First-principles data

| Compound | Symmetry | Case | Functional | Remark | Result | observed |
|---|---|---|---|---|---|---|
| tetragonal CO$_{2}$ | I-42d, No. 122 | - | PBEsol | - | Hill shear modulus 125.1 GPa; aggregate Young's modulus Y (VRH) 292.2 GPa; c$_{11}$ 308.2 GPa; c$_{12}$ -20.71 GPa; c$_{13}$ 121.8 GPa | CO2 (solid, Pa-3): Young's modulus 13.12 GPa (80 K) |
| fluorite-type Sn$_{2}$Pt | - | - | PBEsol | - | D(E) averaged from about 0.2 eV below to about 0.2 eV above E$_{F}$ 0.347 states/eV per atom; mean Fermi velocity ⟨v$_{F}$⟩ 8.809 10⁵ m/s; Hill shear modulus 27.09 GPa; aggregate Young's modulus Y (VRH) 74.90 GPa; c$_{11}$ 150.3 GPa; c$_{12}$ 84.10 GPa | - |
| face-centered cubic Li | - | - | WC | - | V/N 20.0 Å3/atom | volume 21.35 Å³/atom (diffraction) |
| YP | Fm-3m | - | PET-OMat-S (machine-learned potential) | - | V/N 22.8 Å3/atom | volume 22.69 Å³/atom (diffraction) |
| tetragonal InSn intermetallic | P4/mmm, No. 123 | - | RPBE | doubtful: it includes the strain energy of another functional's geometry | mixing energy relative to In and Sn in the I4/mmm structure 2.603 meV atom⁻¹ | - |
| rock-salt TiC | Fm-3m, No. 225 | - | PBE | - | c$_{44}$ 166.6 GPa; ν$_{VRH}$ 0.214; polycrystalline longitudinal elastic wave velocity v$_{l}$ 10.03 km/s; polycrystalline transverse sound velocity 6.046 km/s; Θ$_{D}$ (elastic) 918.1 K | C44 178 GPa (single crystal, 298 K), Poisson's ratio 0.19 (bulk value), longitudinal speed of sound 10.03 km/s (298 K), transverse speed of sound 6.1 km/s (ceramic, 96% dense, pulse-echo ultrasonic), Debye temperature 845 K (calorimetric, per gram-atom basis, average or preferred value, low-temperature heat capacity) |
| cubic Mo$_{3}$Ag intermetallic | Pm-3m, No. 221 | - | r²SCAN | - | lowest q = 0 optical phonon frequency ν$_{opt}$ (minus sign if imaginary) 157.6 cm^-1; λ$_{ep}$ 0.491; electron mean free path at room temperature 7.016 nm | - |
| TiAl3-type Ga$_{3}$Ta | - | at the lattice parameters of TaAl$_{3}$ | PBE | doubtful | mean Fermi velocity ⟨v$_{F}$⟩ 3.646 10⁵ m/s | - |
| cubic CdTe | - | - | HSE06@PBE | - | calculated E$_{g}$^dir 1.431 eV | band gap 1.5 eV (bulk) |
| cubic TaZn$_{2}$ intermetallic | Fd-3m, No. 227 | - | PBEsol | - | mass per unit volume 12.05 g/cc; mean nearest-neighbour distance 2.619 Å; unit cell dimension a 7.005 Å; mean bond length between the Ta site and its 16 nearest neighbours 2.936 Å | - |
| fcc Ca | Fm-3m, No. 225 | - | PBE | - | D(E) averaged from about 0.4 eV below to about 0.4 eV above E$_{F}$ 1.175 states/eV per atom | - |
| rhombohedral gallium scandium indium nitride (GaScIn$_{2}$N$_{4}$) | R-3m, No. 166 | - | PET-OMAD-S (machine-learned potential) | - | Hill shear modulus 95.25 GPa; aggregate Young's modulus Y (VRH) 244.4 GPa; c$_{11}$ 327.1 GPa; c$_{12}$ 148.2 GPa; c$_{13}$ 95.24 GPa; c$_{33}$ 356.5 GPa | - |
| tetragonal AgMo intermetallic | P4/nmm, No. 129 | - | PET-OMAD-S (machine-learned potential) | - | V/N 16.2 Å3/atom | - |
| zinc-blende AlAs | F-43m | +1.5% uniaxial strain along [111] | PBEsol | - | bulk modulus B 70 GPa | unstrained AlAs (F-43m): bulk modulus 75.3 GPa |
| LiGaSi | F-43m | - | rVV10 | - | V/N 17.4 Å3/atom | volume 18.83 Å³/atom (diffraction) |
| Nb | Im-3m | - | r²SCAN | - | electron-phonon resistivity at 300 K 19.2 uOhm cm | resistivity 15.2 μΩ cm (273 K) |
| rock-salt PbTe | Fm-3m, No. 225 | - | PBEsol | - | mass per unit volume 8.319 g/cc; mean nearest-neighbour distance 3.221 Å; unit cell dimension a 6.442 Å; mean bond length between the Pb site and its 6 nearest neighbours 3.221 Å | density 8.2459 g/cm³ (cubic), a = 6.46 Å (cubic, 298 K) |
| Mo2N | P42/mnm | - | PET-OMAD-S (machine-learned potential) | - | V/N 12.1 Å3/atom | Mo2N (I41/amd): volume 11.76 Å³/atom (diffraction) |
| CaCu5-type Cu$_{5}$La | - | - | LDA | - | D(E) averaged from about 0.2 eV below to about 0.2 eV above E$_{F}$ 0.653 states/eV per atom | - |
| LiZnN | F-43m | +3% biaxial strain in the (111) plane | GW (G₀W₀@PBEsol) | doubtful: a single step from semilocal orbitals may not be sound here | calculated E$_{g}$^dir 1.093 eV | unstrained LiZnN (F-43m): band gap 1.91 eV (at an unstated temperature) |
| tetragonal lithium calcium lead oxide (Li$_{2}$CaPbO$_{4}$) | I-42m, No. 121 | - | PBEsol | - | formation energy from the elements -1.88 eV atom⁻¹ | - |
| Ti2RuCu | P4/mmm | - | LDA | - | V/N 13.6 Å3/atom | - |
| antifluorite Li$_{2}$Se | - | at 6 GPa | vdW-DF-cx | - | CBM effective mass 0.35 m_0 | - |
| hexagonal barium aluminum silicide (BaAlSi) | P-6m2, No. 187 | - | PBEsol | - | electron-phonon resistivity at 300 K 74.2 uOhm cm | - |